compound  space group  system  functional  remark  result  experimental value
rhombohedral GeSb2Te4  R3m  +2% (0001) biaxial strain, out-of-plane dimension fixed  HSE12s  -  computed E_g^dir 0.405 eV  -
monoclinic CdBeSSe  Cm  -  r²SCAN  -  min. optical phonon freq. at Γ (imag. as negative) 33.01 1/cm; mean high-frequency relative permittivity 5.794; orientationally averaged refractive index in the long-wavelength limit 2.407  -
tetragonal LiBaP  P4/nmm  at the lattice parameters of LiBaAs  HSE06  -  computed E_g^dir 1.060 eV  -
cubic NbNi2  Fd-3m  -  OFR2  -  mean atomic volume 12.6 Å³ per atom  -
tetragonal ordered MnIn0.5Al0.5  P4/mmm  -  AM05  -  N(E) within ~0.2 eV of E_F 0.444 states/eV per atom; mean carrier speed at the Fermi energy 4.030 10⁵ m/s; spin polarisation of the electronic states near the Fermi level -25.06 %; maximum local spin moment 2.402 μ_B  -
1T-PdSe2  P-3m1  +2.25% shear strain between [0001] and [1-100]  HSE06  -  computed VBM–CBM gap 0.00 eV  unstrained PdSe2 (Pbca): band gap = 0.4 eV (powder, resistivity)
tetragonal IrNiCuAl3  P4mm  -  LDA  -  heat of formation -0.64 eV per atom  -
tetragonal PdPtAl4  P4/mmm  -  SCAN+rVV10  doubtful  N(E) within ~0.4 eV of E_F 0.313 states/eV per atom  -
tetragonal Sc2RuIr  P4/mmm  -  PBEsol  doubtful  N(E) within ~0.2 eV of E_F 0.463 states/eV per atom; mean carrier speed at the Fermi energy 6.120 10⁵ m/s  -
tetragonal LaAuGa2Al4  P4/mmm  -  PBEsol  -  elastic tensor component C33 145.7 GPa; elastic tensor component C44 61.99 GPa; Hill-averaged Poisson ratio 0.297; v_L (polycrystal) 4.807 km/s; S-wave velocity of the polycrystalline material 2.584 km/s; Debye temperature (elastic) 321.2 K  -
rhombohedral RbCl3  R-3m  -  HSE06  -  computed E_g^dir 4.413 eV  -
hexagonal MgAg5  P-62m  -  LDA  -  N(E) within ~0.2 eV of E_F 0.272 states/eV per atom  -